Simulation summary

Ca₃SbPO₈ in R3m, #160, at the lattice parameters of Ca₃AsPO₈ by DFT-PBE => mean electron mass 0.45 m_e
MgCr₂O₄ in I4₁/amd, #141 by PBEsol0 => calculated smallest direct gap 5.165 eV, largest spin moment on one atom 2.443 μB; vs measured: ordered moment 2.08 μB (for Cr, neutron diffraction); MgCr2O4 (Fd-3m): band gap 3.47 eV (nanostructure, UV-vis absorbance)
ScAlO₃ in R3m, #160 by TPSS => hole mass (harmonic mean over directions) 0.997 m_e
VPbS₂ in P6₃/mmc, #194, (112̄0)-plane biaxial strain: -3%, cell clamped out of plane by DFT-PBEsol => energy relative to the unstrained cell 26.20 meV/atom, mean in-plane stress, positive in tension -7.639 GPa
SrFeZrTiO6 in F-43m by DFT-PBE => density 4.866 g/cm³, mean distance to the nearest neighbour 2.137 Å, lattice constant a 8.025 Å, mean distance from the Fe site to its 12 nearest neighbours 2.838 Å
Mg₂HgIn₂Bi in Pm, #6 by DFT-PBE (remark: doubtful: it includes the strain energy of another functional's geometry) => energy of formation -0.06 eV/atom
Sr₂Hg₄TlIn in R3̄m, #166, -2.4% axial strain in the [0001] direction by DFT-PBEsol => volume 25.9 Å³/atom
WTe₂, 2D form by DFT-r2SCAN => electron affinity 3.75 eV